compound, symmetry, case, functional, remark, result, measured
Ca3Mg2Ge4, C2/m, -, DFT (r2SCAN), -, density 3.642 g/cm³; mean distance to the nearest neighbour 2.785 Å; lattice constant a 11.82 Å; lattice constant b 4.288 Å; lattice constant c 8.643 Å; β of the conventional cell 107.0 °, -
barium dititanate, Pnma, biaxially strained by +1.5% in the (100) plane, DFT (PBEsol), -, volume 14 Å³/atom, "unstrained BaTi2O5 (C2): volume = 12.70 Å³/atom (293 K, diffraction)"
Mg5ZnSTe5, P3m1, -, PET-OMAD-S (machine-learned potential), -, volume 30 Å³/atom, -
Co9AgCu2, P-1, "-1.5% (001) biaxial strain, out-of-plane dimension fixed", DFT (PBEsol), -, mean distance to the nearest neighbour 2.410 Å; shortest distance from Ag to its first shell of neighbours 2.502 Å; longest distance from Ag to its first shell of neighbours 2.556 Å, -
Ba3SiSe, Imma, -, SG4, -, volume 42 Å³/atom, -
Nb4WSe10, R3m, biaxially strained by -1.5% in the (0001) plane, rVV10, -, "density of states within about 0.4 eV of the Fermi level 0.618 states/eV per atom; energy relative to the unstrained cell 5.715 meV/atom; mean in-plane stress, positive in tension -2.800 GPa", -
Sr3MnN3, P63/m, +0.5% biaxial strain in the (0001) plane, PET-OMat-S (machine-learned potential), -, volume 20 Å³/atom, -
Fe5Pb, P4/mmm, ferromagnetic, vdW-DF, -, magnetic moment 2.1 μB/atom, -
chalcopyrite cadmium silicon arsenide, I-42d, -, DFT (r2SCAN), -, onset of strong absorption (10 per μm) 2.120 eV; reflectance at 589 nm 40.57 %; refractive index at 589 nm 4.467; extinction coefficient at 589 nm 0.424; refractive index at 193 nm 1.429; extinction coefficient at 193 nm 2.413, -
SnSi4C3Ge2, Imm2, -, rev-vdW-DF2, -, volume 16 Å³/atom, -
AgPd2Zn, P4/mmm, relaxed from P4/mmm, DFT (PBEsol), -, density of states within about 0.2 eV of the Fermi level 0.246 states/eV per atom; energy relative to the Fm-3m structure -51.90 meV/atom; Poisson's ratio (Hill average) 0.356; longitudinal speed of sound in a polycrystal 4.550 km/s; transverse speed of sound in a polycrystal 2.151 km/s; elastic Debye temperature 294.7 K, -
NiAs-type niobium monosulfide, P63/mmc, -, PBEsol+DMFT, -, largest lasting moment of a d shell in the paramagnet 0.143 μB; largest instantaneous moment of a d shell 1.694 μB; mass enhancement of the quasiparticles 1.125, -
V2Cu, Fmmm, biaxially strained by +2.4% in the (001) plane, hybrid DFT (HSE06), "doubtful: the k-mesh, or the interpolation on it, may be too coarse", density of states within about 0.2 eV of the Fermi level 0.594 states/eV per atom, -
ZrC12, Fm-3m, -, TM, -, formation energy 2.1 eV/atom, -
LaAu5, F-43m, -, r2SCAN+SOC, -, density of states within about 0.2 eV of the Fermi level 0.499 states/eV per atom, -
Pt4Au3Sn, I4/mmm, -, AM05, -, density of states within about 0.2 eV of the Fermi level 0.383 states/eV per atom, -
LiCdInSe3, Cm, -, PBEsol+D3(BJ), -, electron effective mass 0.14 m_e, -
TaMoRu2Ni2Si6, Cm, under uniaxial strain of +3% in the [001] direction, vdW-DF, -, density of states within about 0.4 eV of the Fermi level 0.387 states/eV per atom, -
BaZrO3, I4/mcm, +6.75% shear strain between [100] and [001], GW (G0W0 from r2SCAN), -, computed smallest direct gap 4.701 eV; median energy of the optical transitions 10.01 eV, "unstrained BaZrO3 (cubic perovskite, Pm-3m): smallest direct gap = 5.3 eV (Gamma-Gamma)"
Ru2Co3PtAl6, P4/mmm, -, hybrid DFT (HSE06), doubtful, formation energy -0.7 eV/atom, -
MoReTe4, P21/m, -, DFT-LDA, -, density of states within about 0.4 eV of the Fermi level 0.464 states/eV per atom, -
WPO4, Cmcm, under 15 GPa, revTPSS, "doubtful: a missing or small moment may come from starting with too little spin, or none", density of states within about 0.4 eV of the Fermi level 0.517 states/eV per atom, -
RbCaVI2Cl4, C2, NSP calculation, B3LYP, doubtful: it includes the strain energy of another functional's geometry, energy relative to the ferromagnetic start 1803 meV per V atom, -
TiNbZrS3Se3, R3, -, rev-vdW-DF2, -, formation energy -1.3 eV/atom, -
Ca3Ag3BiP2, P-6, -, DFT-LDA, -, shear modulus (Hill average) 40.66 GPa; Young's modulus (Hill average) 103.2 GPa; elastic constant C11 127.5 GPa; elastic constant C12 48.33 GPa; elastic constant C13 47.79 GPa; elastic constant C33 125.2 GPa, -
SrMg2Hg6, Immm, at the lattice parameters of SrMg2Zn6, DFT (r2SCAN), -, mean distance to the nearest neighbour 2.648 Å; mean distance from the Hg site to its first shell of neighbours 2.765 Å, -
CuMnO2, P-1, under uniaxial strain of +1% in the [100] direction, hybrid DFT (HSE06), -, "largest spin moment on one atom 3.774 μB; energy relative to the unstrained cell 0.769 meV/atom; uniaxial stress, positive in tension 2.486 GPa", "unstrained CuMnO2 (triclinic, magnetically ordered, P-1): ordered moment = 3.05 μB (powder, for Mn, earlier neutron diffraction)"
Zr4Pt7Ge6, Im-3m, -, WC, -, computed band gap 0.0 eV, -
MgTl2HfTe4, P4/nbm, -, TM, -, energy relative to the I-42m order 2.115 meV/atom, -
ordered In0.125Ga0.125Al0.75As, Cm, -, optPBE-vdW, -, hole mass (harmonic mean over directions) 0.229 m_e, -
NaGaCr2O8, C2/m, +3.6% biaxial strain in the (100) plane, DFT (PBEsol), -, computed band gap 2.1 eV, -
BeCdGe2As4, I-42m, -, PET-MAD-S 1.6 (machine-learned potential), -, volume 22 Å³/atom, -